DFT results

Q: What does mBEEF give for antifluorite Rb₂O (Fm3̄m, cubic)?
A: The calculated band gap Eg is 1.92 eV.

Q: What does HSE06+D3(BJ) give for Te₃Se₅O₁₈ (R3, rhombohedral)?
A: The calculated band gap Eg is 2.82 eV.

Task: estimate the HSE06 hybrid DFT result for Nb₇Au (P4/mmm, tetragonal).
Answer: calculated band gap Eg 0.00 eV

Q: What does HISS+SOC give for Ga₂AlN₂P (Cm, monoclinic)?
A: The calculated band gap Eg is 1.41 eV.

Q: What does HSE06 hybrid DFT give for rhombohedral perovskite KNbO₃ (-2% (112̄0) biaxial strain)?
A: The calculated band gap Eg is 3.33 eV.

Q: What does optB88-vdW give for Nb₂Al₃ (P4/m, tetragonal) (keeping the Zr₂Al₃ lattice)?
A: The calculated band gap Eg is 0.00 eV.

Task: estimate the HSE06 hybrid DFT result for Ga₂GeTe (I4̄2d, tetragonal).
Answer: calculated band gap Eg 0.96 eV

Q: What does HISS give for CoSi₂Al₆ (P6̄2m, hexagonal)?
A: The calculated band gap Eg is 0.00 eV.

In the lab, Rb2TeI6 (P4/mnc) shows an optical gap of 1.43 eV (optical).
Task: estimate the r2SCAN50 result for cubic vacancy-ordered double perovskite Rb₂TeI₆.
Answer: calculated band gap Eg 3.68 eV

Q: What does GGA-PBEsol give for Ba₂ZrHfO₆ (P4/mmm, tetragonal)?
A: The calculated band gap Eg is 3.28 eV.

Q: What does r2SCAN meta-GGA give for Nb₃SeTe₈ (C2/m, monoclinic) (+1.12% shear, axes [100] and [010])?
A: The calculated band gap Eg is 0.00 eV.

In the lab, AgAlSe2 (chalcopyrite, I-42d) shows a band gap of 2.55 eV.
Q: What does HSE06 hybrid DFT give for AgAlSe₂ (P3m1, trigonal)?
A: The calculated band gap Eg is 1.87 eV.